Simulation summary

compound  space group  case  theory  result  observed
Cs2PtCl6  Fm-3m  -0.75% uniaxial strain along [001]  HSEsol  computed E$_{gap}$ 3.42 eV  unstrained Cs2PtCl6 (Fm-3m): optical gap = 2.16 eV (powder)
Al3PAsSb  P3m1  -  LDA  atomic volume 23.4 A^3/atom  -